At the PBEsol level, a (0001) slab of TaSi2 (with a thickness of about 9 Å) shows a lattice constant a of 4.765 Å, a lattice constant b of 8.253 Å, a mean distance to the nearest neighbour of 2.581 Å and a height between the outermost atoms of 6.729 Å.
According to PBEsol, InAlBN3 (Cm, no. 8) has a lattice constant a of 12.56 Å, a lattice constant b of 2.918 Å, a lattice constant c of 7.832 Å and a β of the conventional cell of 111.0 °.
At the r²SCAN+D3(BJ) level, the point defect I_Se (3-fold site) in orthorhombic Sb2Se3 (1 of 24 replaced) shows a lattice constant a of 12.03 Å, a lattice constant b of 4.047 Å, a lattice constant c of 11.62 Å, a mean distance from the doped site to its 3 nearest neighbours of 3.162 Å and a change in volume per atom of 2.107 %.
According to PBE, NaMo3S3 (P6_3/m, no. 176) has a lattice constant a of 8.522 Å, a lattice constant c of 4.432 Å, a density of 4.849 g/cm³, a mean distance to the nearest neighbour of 2.591 Å and a shortest distance between two atoms of 2.489 Å.
At the PBEsol level, Al4TeSeS2 (Pm, no. 6) shows a lattice constant a of 5.779 Å, a lattice constant b of 3.792 Å, a lattice constant c of 9.458 Å, a density of 3.034 g/cm³, a mean distance to the nearest neighbour of 2.364 Å and a mean distance from Al to its 4 nearest neighbours of 2.467 Å.
At the PBE level, NiCu2Zn (P4/mmm, no. 123) shows a lattice constant a of 3.601 Å and a lattice constant c of 3.706 Å. When NiCu2Zn (P4/mmm) is measured, a = 3.635, c = 3.635 Å (diffraction).
According to PBEsol, the point defect Cd_Ga in InGaPSb (R3m, no. 160) (25% Cd substitution) has a lattice constant a of 4.186 Å, a lattice constant c of 21.51 Å, a mean distance from the doped site to its 4 nearest neighbours of 2.612 Å and a change in volume per atom of 0.538 %.
At the r2SCAN level, the point defect C_F in Ta2F (Fmmm, no. 69) (1 of 12 replaced) shows a lattice constant a of 3.377 Å, a lattice constant b of 4.368 Å, a lattice constant c of 12.96 Å, a mean distance from the doped site to its 2 nearest neighbours of 2.061 Å and a change in volume per atom of -0.131 %.
According to PBE, ZrTiSi2 (P21/m) has a lattice constant a of 5.181 Å, a lattice constant b of 3.725 Å, a lattice constant c of 6.808 Å, a density of 4.937 g/cm³, a mean distance to the nearest neighbour of 2.551 Å and a β of the conventional cell of 91.14 °.
At the PBE level, the point defect Zn_Ni in PtNiCu6 (P4/mmm, no. 123) (1 of 4 replaced) shows a lattice constant a of 3.678 Å, a lattice constant c of 7.296 Å, a mean distance from the doped site to its 12 nearest neighbours of 2.585 Å and a change in volume per atom of 0.816 %.
At the PBE level, KCaCO3F (P-6m2, no. 187) shows a lattice constant a of 5.160 Å and a lattice constant c of 4.503 Å. When KCaCO3F (P-6m2) is measured, a = 5.097, c = 4.455 Å.
According to PBE, the point defect Cu_Zn in ZnCd3O4 (P-43m, no. 215) (1 of 4 replaced) has a lattice constant a of 4.997 Å, a mean distance from the doped site to its 4 nearest neighbours of 1.993 Å and a change in volume per atom of -0.129 %.